trigonal Al1 As1 In2 P2 in P3m1, (0001) biaxial strain, ε<sub>∥</sub> = +1%, ε<sub>⊥</sub> = 0 | RS-DDH | theoretical minimum direct energy gap 1.450 eV
Cu2AgZn in P4/mmm | PET-OMat-S (machine-learned potential) | formation enthalpy 0.00 eV/atom
Cs2ScO6Cl in Fm-3m | SCAN+rVV10 | volume per atom 13.2 Å3/atom
hexagonal Ag1 Au1 Na2 Se2 in P-6m2 | DFT-HSE06 | formation enthalpy -0.65 eV/atom
hexagonal Ge1 Ni3 in P6<sub>3</sub>/mmc, uniaxial strain ε = -1.2% along [1-100] | DFT-PBEsol | lowest q = 0 optical phonon frequency ν<sub>opt</sub> (minus sign if imaginary) 55.35 cm^-1
ReO3 in P6322 | MS1 | volume per atom 11.5 Å3/atom; vs experiment: ReO3 (Pm-3m): volume = 13.02 Å³/atom (diffraction)
monoclinic ordered Ba<sub>0.5</sub>Sr<sub>0.5</sub>Bi<sub>5</sub> in C2/m | DFT-r2SCAN (remark: doubtful: it relaxed to a cell whose proportions differ from the given one's by over 8%) | N(E) within ~0.4 eV of E<sub>F</sub> 0.425 states/eV per atom
rhombohedral Pb7 Se5 Te2 in R-3m | r²SCAN0+SOC | theoretical E<sub>g</sub> 0.75 eV
tetragonal mercury tungstate in I4<sub>1</sub>/a | DFT-PBEsol (remark: without LO-TO splitting) | highest Γ-point phonon frequency 876 cm^-1; vs experiment: HgWO4 (C2/c): highest zone-centre phonon = 924 cm⁻¹ (powder, Raman scattering at ambient pressure)
orthorhombic Rb3 S2 Se2 Ta1 in Fmm2 | DFT-PBEsol | transverse elastic wave velocity in the polycrystal 1.264 km s⁻¹ | θ<sub>D</sub> from elastic constants 130.8 K
hexagonal Pt1 Rh1 in P-6m2 | optB88-vdW | N(E) within ~0.2 eV of E<sub>F</sub> 2.214 states/eV per atom | Fermi-surface average of v<sub>F</sub> 2.829 10⁵ m/s
hexagonal Co5 Fe1 in P-62m | MACE-MPA-0 (machine-learned potential) | max. Γ phonon freq. (computed cell) 229.7 cm^-1 | mixing enthalpy (reference states: Co and Fe, both in space group P63/mmc) -5.610 meV per atom